First-principles data

Formula, Space group, Case, Method, Remark, Result, experiment
P3 Sr1, C2/m, (111̄) facet, r²SCAN, -, surface energy 0.74 J/m2, -
Cs3 I1 O5, P4/nmm, -, r2SCANh, -, net moment 0.00 μB/atom, -
Ga1 Ir2 Mn1, Fm3̄m, -, r²SCAN, -, energy of formation -0.50 eV/atom, -
Ni2Se, P4/nmm, -, r²SCAN, -, root-mean-square Fermi velocity 3.49 10⁵ m/s; plasma frequency along a 4.88 eV; plasma frequency along b 4.88 eV; plasma frequency along c 3.64 eV, -
kesterite Ag₂ZnSnTe₄, -, (100) facet, r²SCAN, -, surface energy 0.41 J/m2, -
Al1 Ta3, Pm3̄n, (110) facet, r²SCAN, -, surface energy 2.47 J/m2, -
C5 Ti6, P3̄m1, (011̄4) facet, GGA-PBEsol, -, work function 4.15 eV, -
Ba4 O10 Ti3, Fmm2, -, r2SCANh, -, net moment 0.00 μB/atom, -
Sc3S4, C2/m, -, r2SCAN+rVV10, -, least plasma energy over polarisations 2.34 eV; ratio of the second-greatest to the greatest of the three principal plasma energies 0.95; share of sunlight that a flat surface absorbs 67 %; transmittance of daylight through a film 10 nm thick 82 %; plasmonic quality −ε1/ε2 at 633 nm 0.00; reflectance at 633 nm 13 %, -
CsNiI3, P63/mmc, -, r²SCAN, -, volume 38.5 Å³/atom, "volume 36.41 Å³/atom (100 K, diffraction)"
Nb3 P1, I4̄, -, "r2SCAN, with independent particles", -, film's extinction coefficient k at 365 nm 3.07; film's refractive index n at 365 nm 2.68, -
spinel ZnGa₂O₄, -, -, "r2SCAN with the gap of HSE06, with independent particles", -, film's extinction coefficient k at 532 nm 0.00; film's refractive index n at 532 nm 1.91, -
Ca1 Hf3 N4, Cmmm, -, r²SCAN, -, "spin polarisation of the current, negative for the minority spin 0.00 %; lowest plasma frequency of any direction 5.92 eV; highest plasma frequency of any direction 6.26 eV; resistivity times mean free path 12.8 10⁻¹⁶ Ω m²; resistivity times mean free path, along the best axis 12.0 10⁻¹⁶ Ω m²; resistivity times mean free path, along the worst axis 13.4 10⁻¹⁶ Ω m²", -
Hg1 K1 S3 Sb1, C2/c, -, r²SCAN, -, volume 27.7 Å³/atom, volume 26.51 Å³/atom (diffraction)
Si2 Y3, P4/mbm, -, r²SCAN, the magnetic order is undecided, net moment 0.14 μB/atom, -
Cd1 Hg2 Mg1 S4, I4̄2m, -, "strained cells' levels (r2SCAN, without spin-orbit coupling)", -, electrons' deformation potential 3.7 eV, -